DFT results

At the HSEsol level, the (11-20) face of alpha-GeTe in R3m, #160 (thickness t = 10.4 Å) shows a calculated band gap of 0.76 eV. When bulk GeTe (R3m) is measured, the optical gap is 0.5 eV. At the DFT-PBEsol level, the (11-20) surface of GaAl2P3 in P3m1 (9.7 Å film) shows an average nearest-neighbor distance of 2.340 Å, a z_max − z_min of the slab's atomic positions of 8.111 Å and a shortest nearest-neighbor distance of 2.313 Å. At the optB88-vdW level, the (100) surface of In4GaP5 in Imm2 (6.1 Å film) shows a VBM depth below vacuum of 5.26 eV. According to DFT-PBEsol, the (010) face of wolframite-type ScTaO4 in P2/c, #13 (thickness t = 11.4 Å) has a CBM depth below vacuum of 3.07 eV. According to DFT-PBEsol, the V_Ga^0 defect (site 3 of 3) in Ga3Al5As4Sb4 in P3m1, #156 (cell size N_atoms = 48) (remark: doubtful: the moment doesn't fit the electron count, so bands are partly filled on this k-mesh) has a calculated energy separation between the highest filled and lowest empty states of 0.000 eV. At the DFT (LDA) level, In3AlN4 in Cm, #8 shows a cell volume per atom of 13.8 Å3/atom. At the DFT-r2SCAN level, PtAs in P63/mmc shows a density of states within about 0.4 eV of the Fermi energy of 0.471 states/eV per atom. According to rev-vdW-DF2, the (100) face of Cd5S2Se2Te in Imm2, #44 (thickness t = 6.4 Å) has a calculated band gap of 1.58 eV. At the DFT (LDA) level, the (010) face of B33 ZrNi (thickness t = 20.0 Å) (remark: doubtful: it includes the strain energy of another functional's geometry) shows a surface energy σ of 1.88 J/m2. At the r²SCAN+D4+SOC level, the (101) surface of Sr2Cu6P5 in I4/mmm (4.1 Å film) (remark: doubtful: it includes the strain energy of another functional's geometry) shows a surface energy σ of 1.05 J/m2. At the DFT-PBEsol level, the (001) surface of TiNiSi2 in Pmmn (4.8 Å film) shows a surface energy σ of 1.26 J/m2. At the DFT-PBEsol level, TiRuO4 in Cmmm, #65 shows a density of states within about 0.2 eV of the Fermi energy of 0.561 states/eV per atom, an electron spin polarization in an energy window around E_F of -36.36 % and a maximum local spin moment of 0.612 Bohr magnetons. According to PET-MAD-S 1.6 (machine-learned potential), AgCuAl4 in Cmme has a cell volume per atom of 15.9 Å3/atom. At the DFT-PBE level, the (101) face of NiIn2 in I4/mcm, #140 (thickness t = 10.5 Å) shows an electron work function of 4.16 eV. At the PET-MAD-S 1.6 (machine-learned potential) level, a 2D sheet of WMoSe2Te2 in Pm, #6 (1L) (remark: doubtful: it includes the strain energy of another functional's geometry) shows an E_f of -0.41 eV/atom. According to PET-OMat-S (machine-learned potential), the (11-20) face of Hg2PBr in R3m, #160 (thickness t = 4.3 Å) has a surface energy σ of 0.01 J/m2. According to DFT (LDA), the (110) face of B3 AlSb (thickness t = 8.7 Å) has a VBM depth below vacuum of 5.07 eV. As measured, it has an ionisation energy of 5.22 eV (single crystal, (110) face, 2e+17 carriers per cm³, 300 K, p-type, photoemission threshold). At the DFT-HSE06 level, the (11-20) face of ScAl3N4 in P3m1, #156 (thickness t = 4.8 Å) shows a calculated band gap of 2.96 eV. At the DFT-PBEsol level, the (11-20) face of Sn2GeSi in P3m1, #156 (film thickness: 8.4 Å, termination: H) shows a CBM depth below vacuum of 3.63 eV. According to SCAN, the (100) surface of Co2HfSi2 in I4/mmm (3.7 Å film) (remark: doubtful: it includes the strain energy of another functional's geometry) has a surface energy σ of 2.64 J/m2. According to DFT-r2SCAN, InCu7O4 in C2/m, #12 has a unit-cell edge length a of 6.338 Å, a unit-cell edge length b of 5.975 Å and a unit cell dimension c of 9.098 Å. At the PBE0@PBE level, beta-MgCl2 shows a calculated band gap of 7.68 eV. As measured, MgCl2 (R-3m) has a band gap of 9.2 eV. According to DFT-HSE06, a 2D sheet of HfTiTe4 has a calculated energy separation between the highest filled and lowest empty states of 0.053 eV. According to DFT-PBE, cubic Laves phase CaIr2 has a density of states within about 0.4 eV of the Fermi energy of 0.877 states/eV per atom. According to SevenNet-l3i5 (machine-learned potential), InGa2AlO6 in R3, #146 has a cell volume per atom of 10.5 Å3/atom. At the HSE06@PBE level, WZ InP shows a calculated band gap of 1.30 eV. As measured, InP (P63mc) has a band gap of 1.42 eV (nanostructure, 300 K, photoluminescence). According to rev-vdW-DF2, a 2D sheet of BN in P-6m2, #187 (2 layers thick) has a calculated E_g^dir of 4.504 eV. In experiments on BN (hexagonal (layered), P63/mmc), the smallest direct gap is 6.42 eV (film, 300 K, photocurrent excitation spectroscopy). According to DFT-r2SCAN, a neutral O vacancy (site 3 of 8) in CdZn3O4 in P3m1 (48-atom cell, from the pure elements) has an energy of formation of 4.24 eV. At the PBE+D3(BJ) level, the (11-20) face of CuPt-ordered InGaSb2 (thickness t = 9.1 Å) shows a VBM depth below vacuum of 4.59 eV. According to optB88-vdW, the (100) surface of Pt2GeSi in Pmn21 (5.5 Å film) has a density of states within about 0.2 eV of the Fermi energy of 0.463 states/eV per atom. According to HSE06@PBE, the (11-20) face of In2AlSb3 in P3m1, #156 (thickness t = 6.8 Å) has a calculated E_g^dir of 0.972 eV. According to SevenNet-0 (machine-learned potential), CdSeO3 in Pnma, #62 has a cell volume per atom of 14.4 Å3/atom. When it is measured, the volume is 13.43 Å³/atom (298 K, diffraction).